Calculated properties

AM05 run on 4H-germanium carbide, N on the C site (site 2 of 2), under -2% of biaxial strain in the (0001) plane, 25% N finished: calculated widest gap in the density of states around EF = 0.828 eV, calculated energy of the lowest unoccupied state relative to the highest occupied state = 0.000 eV
PBE run on rocksalt indium(III) phosphide, (001) face, 11.1 Å film finished: E_surf = 0.32 J/m^2 [expt.: InP (F-43m): surface energy = 0.86 J/m² (single crystal, (110) face, indentation bend fracture)]
PBE run on barium niobium ruthenium oxide Ba₂NbRuO₆ [Fm3̄m], Y on the Ba site, 1 in 8 finished: ΔE_sub = -0.09 eV
r2SCAN run on zincblende boron antimonide, Si on the B site, 1 in 16 (remark: doubtful) finished: net spin magnetic moment per cell = 0.333 μ_B, maximum site-projected spin moment = 0.015 μ_B
rSCAN run on silicon dioxide [P1], Ga on the Si site (site 2 of 4), 1 in 8 finished: net spin magnetic moment per cell = 1 μ_B, maximum site-projected spin moment = 0.211 μ_B
PBEsol run on AgCuIn4 [I422], Cd substituting for Ag, 1 in 4 finished: DOS near EF (about ±0.4 eV) = 0.366 states/eV per atom
PBE run on TlInS2-II [R-3m], (11-20) surface, 7.7 Å film finished: electron affinity χ = 4.43 eV
HSEsol run on SnGeSe₄, In on the Ge site in a sheet, 16.7% In (remark: doubtful: the k-mesh, or the interpolation on it, may be too coarse) finished: electron affinity χ = 6.27 eV
PBE+D3(BJ) run on molybdenum tungsten sulfide MoWS₄ [C2/m] finished: V/N = 17.3 Å3/atom
PBE run on FeCu₄Al₅ intermetallic [P4/mmm], Ni on the Fe site, 1 in 4 (remark: doubtful: it includes the strain energy of another functional's geometry) finished: ΔE_sub = -0.32 eV
r2SCAN+D3(BJ) run on Sn₂S₃Se [P3m1], neutral interstitial H atom, 24-atom cell, from the pure elements (remark: doubtful: it includes the strain energy of another functional's geometry) finished: defect formation energy = 0.77 eV
PET-MAD-S 1.6 (machine-learned potential) run on Zr3N4 [Fd-3m] finished: V/N = 13.6 Å3/atom [expt.: Zr3N4 (I-43d): volume = 10.94 Å³/atom (diffraction)]
RPBE run on fluorite-type CoSi2 [Fm-3m], (111) surface, 9.2 Å film (remark: doubtful: it includes the strain energy of another functional's geometry) finished: E_surf = 1.34 J/m^2
PBE run on rocksalt zinc(II) oxide, (110) face, 7.7 Å film finished: average nearest-neighbour interatomic distance = 2.082 Å, film thickness t from the outermost nuclear positions = 5.985 Å, shortest nearest-neighbor distance = 2.059 Å
HSE06 run on SnSiO4 [Cmmm], (010) surface, 9.7 Å film finished: calculated Eg = 2.90 eV
PBEsol run on NbTaMo2 [I4/mmm], neutral Nb vacancy, under -3% of biaxial strain in the (001) plane, 32-atom cell finished: mean radial shift ⟨Δr⟩ of the defect's first neighbours (negative if inward) = -0.053 Å, maximum host-atom displacement = 0.058 Å